{"compound": "AlGa2N3", "space_group": "Cc", "method": "PBE", "cell parameter a [angstrom]": 5.510, "unit-cell parameter b [angstrom]": 9.543, "c lattice constant [angstrom]": 5.510, "crystallographic density D_x [g/cm³]": 5.068, "mean nearest-neighbor separation [angstrom]": 1.924, "conventional unit cell angle β [deg]": 109.5}
{"compound": "InSb3Se4Te2", "system": "sheet", "method": "PBE", "remark": "doubtful", "ionization energy [eV]": 5.33}
{"compound": "HgPbCs2Br6", "space_group": "P4/mmm", "method": "PBEsol", "E_f [eV atom⁻¹]": -1.27}
{"compound": "NiPtCoMn", "space_group": "Pmmm", "system": "(100) in-plane biaxial strain of -2.25%", "method": "PBEsol", "average Fermi velocity [10⁵ m/s]": 2.614, "highest spin magnetic moment among all atomic sites [μ_B]": 2.718, "avg. in-plane stress (+ = tension) [GPa]": -9.101}
{"compound": "SnGeSi14", "space_group": "P-4m2", "method": "SevenNet-l3i5 (machine-learned potential)", "average volume per atom [Å³ per atom]": 21.4}
{"compound": "perovskite barium zirconium trisulfide", "space_group": "Pnma", "method": "PBEsol", "θ_D^el [K]": 303.5}
{"compound": "InGe2SbTe5", "space_group": "P3m1", "method": "r2SCAN", "remark": "doubtful: it includes the strain energy of another functional's geometry", "E_f [eV atom⁻¹]": -0.13}
{"compound": "In3AsSb2", "space_group": "Imm2", "system": "pressure: 4 GPa", "method": "vdW-DF-C09", "average volume per atom [Å³ per atom]": 30.6}
{"compound": "hexagonal ReB2", "space_group": "P63/mmc", "method": "PW91", "average volume per atom [Å³ per atom]": 9.2, "measured": "volume 9.08 Å³/atom (diffraction)"}
{"compound": "Al3Ag", "space_group": "P4/mmm", "system": "(001) in-plane biaxial strain of -3%", "method": "PBE", "cell parameter a [angstrom]": 2.802, "c lattice constant [angstrom]": 8.156, "crystallographic density D_x [g/cm³]": 4.897, "mean nearest-neighbor separation [angstrom]": 2.802, "shortest Al–X distance (X in the first shell) [angstrom]": 2.802, "largest Al–ligand distance in the first coordination shell [angstrom]": 2.857}
{"compound": "Ta2ZrHfO8", "space_group": "Pm", "method": "PBEsol", "density of states N(E) averaged over approximately E_F ± 0.4 eV [states/eV per atom]": 0.390}
{"compound": "NaBaTiBiO6", "space_group": "F-43m", "method": "r2SCAN", "remark": "doubtful", "reciprocal of the direction-averaged inverse hole effective mass [mₑ]": 1.327}